[r2SCAN] CaCuO2 (P4/mmm, no. 123), +1% [100] uniaxial strain (remark: without LO-TO splitting): maximum zone-center phonon frequency (no LO-TO splitting) = 613 cm⁻¹; vs experiment: CaCuO2 (infinite-layer, P4/mmm): highest zone-centre phonon 573 cm⁻¹ (film, 300 K, infrared reflectivity)
[PBEsol] 15R-SiC (R3m), -1.6% uniaxial strain along [11-20]: calculated min. direct gap = 3.064 eV; vs experiment: unstrained SiC (cubic, F-43m): smallest direct gap 6.0 eV (300 K)
[HSE06] KLiCu2Br4 (I222): calculated min. direct gap = 4.309 eV
[PET-OMat-S (machine-learned potential)] barium cyanamide (R-3m, no. 166), -0.5% biaxial strain parallel to (0001): atomic volume = 21.0 Å³ per atom